Crystal; Space group; System; Theory; Energy of formation [eV per atom]; experiment
nitronium nitrate (N2O5); -; -; r²SCAN+rVV10; -0.18; formation enthalpy -41.8 kJ/mol (solid, 298 K)
Lu2ScFe2Si3; Cmcm; -; r²SCAN; -0.66; -
SiTe; Cmc21; -; r²SCAN+rVV10; -0.02; -
Zn2Ga2O5; Pmc21; -; r²SCAN; -1.88; -
Mg2CoH7; Fm-3m; -; r²SCAN; -0.10; -
La6VN; P4/nmm; -; r²SCAN; -0.37; -
Rh2Si3Bi; P21/m; -; r²SCAN; -0.50; -
Y2MoN3; Pnma; -; r²SCAN; -1.47; -
Mg2GeO4; Imma; NM calculation; r²SCAN; -2.56; -
TaCo3CuAs4; Pm; -; r²SCAN+rVV10; -0.25; -
LaNiInRuO6; P2/c; -; r²SCAN+U; -2.05; -
Fe2GeO5; Pnnm; -; HSE; -1.74; -
Ni4AlPSe4; P-3m1; -; r²SCAN+rVV10; -0.55; -
Fe5B2S; I4/mcm; -; r²SCAN; -0.15; -
Sr5C2Te; Cm; -; r²SCAN; -0.43; -
YAl3S6; Cc; NM calculation; r²SCAN+rVV10; -1.44; -
Be4SnS4; I41md; -; r²SCAN+rVV10; -0.84; -
MoGeBi; C2/m; -; r²SCAN+rVV10; -0.04; -
WAsO4; P3; -; r²SCAN+rVV10; -1.84; -
Ti7CrAl24; P4/mmm; -; r²SCAN; -0.39; -
brezinaite (Cr3S4); C2/m; -; r²SCAN; -1.02; formation enthalpy -599.2 kJ/mol (brezinaite, 298.15 K)
Co3MnSe4; P-4m2; -; r²SCAN+rVV10; -0.42; -
SrMnO2; Pnma; -; r²SCAN+U; -2.53; -
CoTiW2S6; Pmmn; -; r²SCAN+rVV10; -0.98; -
Li5BiO; Cmcm; -; r²SCAN; -1.16; -
ScNbF7; Fmmm; -; r²SCAN+rVV10; -3.72; -
GeTaSe4; C2/m; -; r²SCAN+rVV10; -0.52; -
La5Cu4GaAl15; I4mm; -; r²SCAN; -0.51; -
Al2SeF4; Amm2; -; r²SCAN+rVV10; -3.17; -
IrWSe5; P-1; -; r²SCAN+rVV10; -0.40; -
B2 HfNi; Pm-3m; -; r²SCAN; -0.39; HfNi (Cmcm): formation enthalpy -96.6 kJ/mol (298 K, direct synthesis calorimetry)
Ru3Ge2; P21/m; -; r²SCAN; -0.15; -